Computed values

formula; symmetry; case; method; remark; result; observed
calcium vanadium nitride Ca₂VN₃; C2/c; -; PBEsol; -; "lowest optical phonon at the zone centre (negative if imaginary) 78.87 cm⁻¹; mean electronic relative permittivity 7.074; long-wavelength refractive index (mean over directions) 2.660"; -
ZrMn₄Al₈ intermetallic; I4/mmm; at 4 GPa; r2SCAN; -; volume 13.6 Å³/atom; -
strontium indium vanadium oxide SrInVO₄; I4mm; -; rSCAN; doubtful: it includes the strain energy of another functional's geometry; energy of formation -2.33 eV/atom; -
B₆PSb₅; P3m1; -; LDA; -; "elastic Debye temperature 512.5 K; hole mass (harmonic mean over directions) 0.224 m_e"; -
hafnium tungsten nitride HfWN₂; P6̄m2; -; SCAN; doubtful: it includes the strain energy of another functional's geometry; energy of formation -0.90 eV/atom; -
SbGaN2; P3m1; -; PBE; -; volume 17.0 Å³/atom; -
Hg2PCl; P3m1; on the lattice of Cd2PCl; PET-MAD-S 1.6 (machine-learned potential); without LO-TO splitting; top optical phonon 312 cm-1; -
bcc Fe; Im-3m; +2% biaxial strain in the (001) plane, other dimensions held; PBE; -; net moment 2.26 μB/atom; unstrained Fe (Im-3m): saturation moment per atom 2.22 μB (magnetization)
aluminum chloride; C2/m; -; PBE+D3(BJ); -; "lattice constant a 5.942 Å; lattice constant b 10.29 Å; lattice constant c 6.194 Å; density 2.463 g/cm³; mean distance to the nearest neighbour 2.331 Å; β of the conventional cell 108.2 °"; a = 5.914, b = 10.234, c = 6.148 Å (diffraction structure refinement, on the paper's own axes), density 2.4 g/cm³ (293 K, from specific gravity)
baddeleyite-type titanium dioxide; P2₁/c; -; MACE-MPA-0 (machine-learned potential); -; lowest optical phonon at the zone centre (negative if imaginary) 98.68 cm⁻¹; -
Ti2SiSn; Pmmm; -; PET-OMat-S (machine-learned potential); -; volume 17.3 Å³/atom; -
Ni2InSb; Pmn21; -; PET-OMat-S (machine-learned potential); -; energy of formation -0.14 eV/atom; -
2H-gallium arsenide; -; -; PBEsol; -; bulk modulus 70 GPa; GaAs (cubic, F-43m): bulk modulus 75 GPa
lithium fluoride; -; -0.5% biaxial strain in the (001) plane; r2SCAN; -; "energy relative to the unstrained cell 0.352 meV/atom; mean in-plane stress, positive in tension -0.795 GPa"; -
Zn₄TeSe₂S; P4̄2m; -; Stillinger-Weber (force field); without LO-TO splitting; top optical phonon 412 cm-1; -
hcp cadmium; -; at 3 GPa; PBEsol; -; "density of states within about 0.2 eV of the Fermi level 0.216 states/eV per atom; mean Fermi velocity 14.27 10⁵ m/s"; -